Calculated properties

beta-indium monoselenide (P63/mmc) was studied in r2SCAN+D3(BJ), where its calculated VBM–CBM gap equals 0.87 eV. Measurements on InSe (P63/mmc) find a band gap of 1.34 eV (single crystal, 17 K, optical absorption edge). Within DFT (PBEsol), a neutral Sb_P center in Al4PSbAs2 (I-4) (vs. pure elements, 32 atoms/cell) is found to have a formation energy E_f of 1.07 eV. The (10-10) surface of Zr2NbN3 (P-3m1) (thickness t = 8.3 Å) was studied in DFT (PBEsol), where its density of states within about 0.2 eV of the Fermi energy equals 0.558 states/eV per atom. Within DFT (PBEsol), NbWGeSi3 (Amm2) is found to have a density of states within about 0.2 eV of the Fermi energy of 0.265 states/eV per atom. Within PET-OMat-S (machine-learned potential), the (11-20) surface of CuPt-ordered GaP0.5As0.5 (thickness t = 5.9 Å) is found to have a γ_surf of 0.66 J m-2. The (11-20) surface of rhombohedral antimony (R-3m) (thickness t = 4.4 Å) was studied in DFT (PBE), where its density of states within about 0.2 eV of the Fermi energy equals 0.311 states/eV per atom. The (110) surface of Hf2Pd (I4/mmm) (thickness t = 11.5 Å) was studied in PW91, where its density of states within about 0.2 eV of the Fermi energy equals 0.785 states/eV per atom. The (0001) surface of ScInO3 (R-3) (14.2 Å film) was studied in HSE06 hybrid DFT, where its electron affinity χ equals 2.47 eV. Within DFT (PBEsol), AuZn (R-3m) is found to have a cell volume per atom of 15.3 A^3/atom. Experimentally, AuZn (Pm-3m) has a volume of 16.23 Å³/atom (diffraction). Within DFT-LDA, an atomically thin sheet of HfSSe (P3m1) (3-layer) (remark: doubtful) is found to have an electron affinity χ of 5.32 eV. Within HSE06 hybrid DFT, the (100) surface of ferroelectric orthorhombic zirconium dioxide (thickness t = 8.0 Å) (remark: doubtful: the cells may differ in a second way, such as a distortion that only some of them made, so their differences needn't come from the stated change) is found to have a calculated lowest direct bandgap of 5.215 eV. In the lab, bulk ZrO2 (monoclinic, P21/c) shows a smallest direct gap of 5.3 eV (electron energy loss spectroscopy). Within r2SCAN meta-GGA, W2MoSi6 (Fmmm) is found to have a ΔHf of -0.36 eV atom⁻¹. Si substituting for Al in calcite-type AlBO3 (R-3c) (1 in 8) was studied in r2SCANh, where its calculated largest energy gap near the Fermi level equals 4.865 eV, its calculated HOMO-LUMO energy gap ΔEHL equals 1.613 eV, its total spin moment ms of the cell equals 1 μ_B and its maximum local spin moment equals 0.302 μ_B. Within DFT (PBE), the (100) surface of SnGe (Fmmm) (8.2 Å film) is found to have a γ_surf of 0.43 J m-2. Nb3CN2 (Immm) was studied in PET-MAD-S 1.6 (machine-learned potential), where its G_VRH equals 116.2 GPa and its Hill-averaged Young's modulus equals 305.5 GPa. Within PBE+D3(BJ), an atomically thin sheet of Janus SnSSe (4-layer) (remark: doubtful) is found to have an electron affinity χ of 5.89 eV. YIn3N4 (Cmmm) was studied in PW91, where its cell volume per atom equals 13.7 A^3/atom. An atomically thin sheet of BiSbSTe2 (R3m) (2-layer) was studied in PBE+D3(BJ), where its conduction-band effective mass equals 0.11 m_0. Within PBE+D3, GeSnSi2O8 (P2/m) is found to have a hole eff. mass (directional harmonic avg.) of 1.451 m_0 and an energy relative to the composition-weighted average of GeSi3O8 and GeSn3O8 in their P2/m forms of 75.75 meV per atom. The (10-10) surface of wurtzite zinc(II) oxide (P63mc) (thickness t = 11.2 Å) was studied in DFT (PBEsol), where its calculated lowest direct bandgap equals 0.875 eV. Experiment gives bulk ZnO (wurtzite, P63mc) a band gap of 3.37 eV. An atomically thin sheet of lithium tetrachlorogallate (C2/m) (2-layer) was studied in PBE+D3(BJ), where its mean NN distance equals 2.389 angstrom, its thickness t measured between outermost atomic centres equals 8.644 angstrom and its average layer spacing d_avg equals 5.841 angstrom. The (11-20) surface of ordered AlP0.2As0.8 (R3m) (thickness t = 8.0 Å) was studied in PBE+D3 (remark: doubtful: it includes the strain energy of another functional's geometry), where its γ_surf equals 0.92 J m-2. Within DFT (PBE), a neutral Si_i center in Sc2Pt3Si2 (Pbam) (vs. pure elements, 28 atoms/cell) is found to have a formation energy E_f of 3.03 eV. Within HSE06 hybrid DFT, the (111) surface of fluorite cerium dioxide (thickness t = 6.2 Å) is found to have an ionization potential (IP) of 7.09 eV. When CeO2 (Fm-3m) is measured, the ionisation energy is 7.7 eV (film, (111) face, photoelectron spectroscopy). HfSnPt2S8 (C2/m) was studied in DFT-LDA, where its hole eff. mass (directional harmonic avg.) equals 0.596 m_0. The (110) surface of half-Heusler TiPtGe (F-43m) (8.4 Å film) was studied in optB88-vdW (remark: doubtful: it includes the strain energy of another functional's geometry), where its γ_surf equals 2.06 J m-2. Within HSE06 hybrid DFT, ScGa2PO7 (Cm) (remark: doubtful: it includes the strain energy of another functional's geometry) is found to have an energy relative to the composition-weighted average of Ga3PO7 and Sc3PO7 in their R3m forms of -5.833 meV per atom. Within PET-OMat-S+D3(BJ) (machine-learned potential), a neutral V_Al center (site 1 of 3) in In2Al3As4Sb (Cm) (vs. pure elements, 30 atoms/cell) is found to have a formation energy E_f of 3.46 eV. Within DFT (PBEsol), the (10-10) surface of hcp aluminum (P63/mmc) (thickness t = 4.9 Å) is found to have a mean NN distance of 2.737 angstrom, a slab thickness d between the centres of the outermost atoms of 2.463 angstrom and a min. internuclear distance of 2.737 angstrom. Within DFT (PBEsol), NbGeSb (P4/nmm) is found to have a lattice parameter a of 3.694 angstrom and a c lattice constant of 8.187 angstrom. A Si_N center (site 3 of 4) in ordered In0.75Al0.25N (Cm) (1 of 16 replaced) was studied in DFT (PBEsol), where its lattice parameter a equals 12.90 angstrom, its lattice parameter b equals 3.425 angstrom, its c lattice constant equals 6.029 angstrom, its ⟨d⟩ from the doped site to its 4 NNs equals 2.414 angstrom and its volume change per atom equals 4.112 %. AgSe3 (Im-3m) was studied in PET-OMAD-S (machine-learned potential), where its polycrystalline Poisson's ratio ν (Hill average) equals 0.376, its vL (polycrystal) equals 3.718 km/s, its polycrystalline shear wave velocity equals 1.660 km/s and its θD from the mean sound velocity equals 204.1 K.